First-principles data

AlSb2Se (space group P-1) (in the InSb2Se lattice) was studied in HSE, where its theoretical band gap equals 1.01 eV. TiO2-II was studied in HSE, where its theoretical band gap equals 4.13 eV. Experiment gives TiO2 (Pbcn) a band gap of 3.18 eV (powder, nanostructure, valence-loss EELS and UV-VIS diffuse reflectance). Within HSE12, Pb5SnS5Se (space group P3m1) is found to have a theoretical band gap of 0.63 eV. chalcopyrite CuBSe2 was studied in GW (G₀W₀@HSE06), where its theoretical band gap equals 2.40 eV. Within evGW0@r2SCAN, scandium niobium oxide (ScNbO4) (space group Cmmm) (+1.6% axial strain along [100] at fixed cross-section) is found to have a theoretical band gap of 3.79 eV. Experimentally, ScNbO4 (P2/c) has an optical gap of 4.8 eV (from a fit with excitons, not a Tauc plot, at room temperature, by diffuse reflectance, on a powder). Within PBEsol+SOC, Heusler CeAu2In is found to have a theoretical band gap of 0.00 eV. Within r2SCAN0, copper magnesium chloride (Cu2MgCl4) (space group Aem2) (P = 1.5 GPa) is found to have a theoretical band gap of 3.94 eV. Within HSE06@PBE, calcium lead tin oxide (CaPbSn2O6) (space group P4/mmm) is found to have a theoretical band gap of 3.38 eV. wurtzite InAs (space group P63mc) (+1.6% biaxial strain in the (10-10) plane, other dimensions held) was studied in DFT-LDA, where its theoretical band gap equals 0.00 eV. Experimentally, InAs (wurtzite, P63mc) has a band gap of 0.48 eV (nanostructure, 10 K, polarized photocurrent spectroscopy). C3H12AlN (space group R3m) was studied in rev-vdW-DF2, where its theoretical band gap equals 5.27 eV. UCoGa5 (space group P4/mmm) (+0.5% biaxial strain in the (001) plane) was studied in TM, where its theoretical band gap equals 0.00 eV. In experiments on unstrained UCoGa5 (P4/mmm), the band gap is 0 eV (a metal, no gap). Within GGA-PBEsol, yttrium nickel germanide (YNiGe) (space group P6_3/mmc) (in the LaNiGe lattice) is found to have a theoretical band gap of 0.00 eV.